compound; symmetry; case; experiment; method; remark; result
Na₂ReBr₆; -; two-dimensional crystal; -; DFT (PBEsol); -; max. atomic spin moment ms 2.166 μB
antifluorite Rb₂Se; -; (111) facet, 13.8 Å thick layer; -; DFT (PBEsol); -; CBM depth below vacuum 1.31 eV
C54 TiSi2; Fddd; (001) surface, 4.3 Å film; -; DFT (PBEsol); -; "mean NN distance 2.468 Å; film thickness (nucleus to nucleus) 2.201 Å; shortest nearest-neighbor distance 2.440 Å"
2H-MoS2; P63/mmc; Fe substituting for Mo, under +1% of biaxial strain in the (0001) plane, 1 in 8; -; PBE+D3(BJ); -; "a 3.179 Å; unit-cell parameter c 11.96 Å; avg. dopant–NN distance (6 neighbors) 2.332 Å; change in average atomic volume -0.565 %"
HfZr5N6; C2/m; (100) surface, 13.8 Å film; -; DFT (r2SCAN); doubtful: it includes the strain energy of another functional's geometry; γ_surf 1.61 J m⁻²
ordered Cd₀.₂Zn₀.₈Se₀.₆Te₀.₄; R3m, no. 160; -; -; Stillinger-Weber (force field); -; minimum optical phonon frequency ω_min at the Γ point (imaginary modes negative) 35.51 cm⁻¹
ordered Rb₀.₅K₀.₅Cl; P4/mmm, no. 123; (110) facet, 6.3 Å thick layer; -; DFT (PBEsol); -; CBM depth below vacuum 1.11 eV
Ta₂CAl; R3̄m, no. 166; (112̄0) facet, 4.6 Å thick layer; -; PET-OMat-S (machine-learned potential); -; γ_surf 2.46 J m⁻²
TiAl; P3̄m1, no. 164; (101̄0) facet, 5.1 Å thick layer; bulk TiAl (phase not stated): band gap 0 eV (metallic, no gap); DFT (PBEsol); -; computed energy gap 0.00 eV
Zr2Au; I4/mmm; -; -; WC; doubtful; density of states within about 0.2 eV of the Fermi energy 0.531 states/eV per atom
Mg₃SSeTe; Imm2, no. 44; (100) facet, 8.5 Å thick layer; -; PBE+D3(BJ); doubtful: it includes the strain energy of another functional's geometry; γ_surf 0.61 J m⁻²
Ta₂NbN₃; Imm2, no. 44; (010) facet, 9.0 Å thick layer; -; DFT (PBEsol); -; work function 4.58 eV
Au₃AgIn; P3m1, no. 156; (112̄0) facet, 4.6 Å thick layer; -; PBE+D3(BJ); -; work function 4.68 eV
Ba₂TiNbS₆; P3̄m1, no. 164; -; -; DFT (LDA); -; "a 6.668 Å; unit-cell parameter c 5.633 Å; density 4.653 g/cm^3; mean NN distance 2.602 Å; shortest nearest-neighbor distance 2.416 Å"
Ta₂N; I4₁/amd, no. 141; (110) facet, 6.2 Å thick layer; -; DFT (LDA); doubtful: it includes the strain energy of another functional's geometry; γ_surf 3.57 J m⁻²
ordered Mg₀.₅Zn₀.₅O; P4/mmm, no. 123; -; Mg0.5Zn0.5O (alloy, P63mc): band gap 4.5 eV (film); DFT (PBEsol); -; computed Eg^dir 2.859 eV